First-principles data

Experimentally, Fe3Sn (D0_19, P63/mmc) has an ordered moment of 2.27 μB (for Fe, 77 K). Calculations on cubic Fe3Sn (Fm-3m) with GGA-PBEsol yield a N(E) within ~0.4 eV of EF of 0.878 states/eV per atom, a spin polarization P close to the Fermi level of -35.65 % and a largest local magnetic moment (spin contribution) of 2.586 μB.

As measured, ThAl2 (P6/mmm) has a formation enthalpy of -140 kJ/mol (298 K, direct synthesis calorimetry). With r²SCAN, we obtain for hexagonal ThAl2 (P6/mmm) a formation energy per atom of -0.51 eV per atom.

Calculations on tetragonal scheelite BiVO4 (001) (film thickness 11.6 Å) with GGA-PBEsol yield an ionization potential of 7.18 eV.

With GGA-PBE, we obtain for rhombohedral TaNbMo3 (11-20) (R3m) (film thickness 4.5 Å) a mean nearest-neighbour distance of 2.575 Å, a slab thickness between the outermost nuclei of 2.231 Å and a smallest interatomic separation of 2.501 Å.

Calculations on the Ga_Sn defect (next to 3 Ge and 1 Si) in trigonal Sn2SiGe3 (P3m1) (1/8 substitution) with r²SCAN yield a N(E) within ~0.4 eV of EF of 0.136 states/eV per atom.

With LDA, we obtain for rock-salt AlN (110) (film thickness 10.0 Å) (remark: doubtful: it includes the strain energy of another functional's geometry) a γ_surf of 3.84 J/m^2.

As measured, GeBi2Te4 (R-3m) has a band gap of 0.2 eV (0 K). Calculations on rhombohedral GeBi2Te4 (R-3m) with r²SCAN+rVV10 yield a calculated bandgap energy of 0.71 eV.

With GGA-PBE, we obtain for the neutral O_i defect in tetragonal RuCo5Al6 (P4/mmm) (24-site supercell) a maximum displacement of a host atom from its unrelaxed position of 0.390 Å.

Calculations on orthorhombic Zn5S3SeTe (010) (Imm2) (film thickness 5.9 Å) with HSEsol yield a calculated lowest direct band-gap energy E_dir of 2.409 eV.

Calculations on triclinic Se8S (P1) with PBE+D3(BJ) yield an average distance d_avg from S to the 2 nearest atoms of 2.286 Å.

With PET-MAD-S 1.6+D3(BJ) (machine-learned potential), we obtain for rhombohedral NaYF4 (11-20) (R-3m) (film thickness 5.7 Å) a γ_surf of 0.78 J/m^2.

Calculations on orthorhombic PtSn4 (Ccce) with r²SCAN yield a N(E) within ~0.2 eV of EF of 0.273 states/eV per atom.

Calculations on corundum-type Ti2O3 (0001) (R-3c) (film thickness 9.3 Å) with r²SCAN yield a N(E) within ~0.2 eV of EF of 0.997 states/eV per atom.

Calculations on Zn4Se3Te (Amm2) with PET-MAD-S 1.6 (machine-learned potential) yield a GH of 28.13 GPa, a Hill-averaged Young's modulus of 72.29 GPa, a Poisson's ratio (Hill) of 0.285, a longitudinal sound velocity vl (polycrystalline) of 4.170 km s⁻¹, a transverse acoustic velocity vT in polycrystalline form of 2.286 km s⁻¹ and an elastic Debye temperature θD of 262.6 K.

With PBEsol+D3(BJ), we obtain for Ga4As3P (P-43m) a mean atomic volume of 21.8 Å³/atom.

Calculations on the (10-10) surface of Ga5AlN6 (P31m) (14.3 Å film) with HSE06@PBE yield an E_vac − E_CBM of 3.40 eV.

Calculations on orthorhombic ZrTiO4 (Pmc21) with rigid-ion Morse (force field) yield a mean atomic volume of 19.0 Å³/atom.

Calculations on a neutral Ge vacancy (4-fold site) in Ge3Si3N8 (Imm2) (28-atom cell, from the pure elements) with GGA-PBEsol (remark: doubtful: it includes the strain energy of another functional's geometry) yield an E_f of 8.05 eV.

Calculations on orthorhombic RuCoIr2Si8 (Cmmm) with GGA-PBEsol yield a formation energy per atom of -0.49 eV per atom.

Calculations on a neutral S vacancy in Cu2Ga2SSe3 (C2) (32-atom cell, from the pure elements) with PET-OMAD-S (machine-learned potential) yield an E_f of 2.69 eV.

With GGA-PBE, we obtain for rhombohedral Li2FeNi3O8 (R-3m) (remark: doubtful) a calculated bandgap energy of 0.00 eV.

Calculations on layered LiMoO2 (R-3m) with GGA-PBEsol yield a mean atomic volume of 8.8 Å³/atom.

Calculations on rhombohedral Cd5SeTe4 (R3m) with r²SCAN yield a CBM effective mass of 0.09 m_e.

In the lab, bulk GaPO4 (P3121) shows a band gap of 7.1 eV. Calculations on tetragonal GaPO4 (100) (I-4) (film thickness 4.9 Å) with PW91 yield a calculated bandgap energy of 3.07 eV.